Computed values

## SnGeSc2In2Se8 (space group C222, No. 21)
PBE results
remark: doubtful: it includes the strain energy of another functional's geometry
formation energy: -0.75 eV per atom

## PbCdTe2 (space group P1), neutral Cd-on-Te antisite (site 1 of 6), 24-atom cell, from the pure elements
PBE results
remark: doubtful: it includes the strain energy of another functional's geometry
formation energy: 1.56 eV

## Al2CuCo (space group Pmc2_1, No. 26)
PBE results
density of states within about 0.2 eV of the Fermi level: 0.436 states/eV per atom

## (100) Ga5NP3As surface (space group Imm2, No. 44), 3.8-Å-thick slab
r2SCAN+D4 results
surface energy: 0.77 J/m²

## ReAl6 (space group Cmcm), Sn substituting for Al (site 2 of 3), 1 in 24
PBE results
substitution energy: 1.07 eV

## (010) Sc2YN3 surface (space group Immm, No. 71), 7.0-Å-thick slab
PBE results
surface energy: 1.07 J/m²

## Si4GeC3 (space group P-43m, No. 215), point defect P_Ge, substitution level 1/4
PBE results
density of states within about 0.4 eV of the Fermi level: 0.048 states/eV per atom

## FeTiCl6 (space group R3, No. 146)
LDA results
calculated band gap: 0.00 eV

## molybdomenite (PbSeO3)
rVV10 results
lattice constant a: 4.535 Å
lattice constant b: 5.611 Å
lattice constant c: 6.698 Å
expt.: a = 4.544, b = 5.514, c = 6.634 Å (single crystal, single-crystal X-ray diffraction, on the paper's own axes)

## Cd4TeSe3 (space group P-43m, No. 215)
bond-order (force field) results
highest zone-centre vibration of the computed cell: 223.2 cm⁻¹
energy of mixing from CdSe and CdTe in the F-43m structure: 4.681 meV/atom

## MoWSe4 (space group P-6m2, No. 187), point defect Se_Mo^{0}, -1.2% biaxial (0001) strain, 24-atom supercell, elemental reference states
r2SCAN+rVV10 results
remark: doubtful: it includes the strain energy of another functional's geometry
formation energy: 6.06 eV

## HfN (space group P63/mmc), (10-10) surface, 10.9 Å film
AM05 results
work function: 3.07 eV
expt.: HfN (Fm-3m): work function 3.7 eV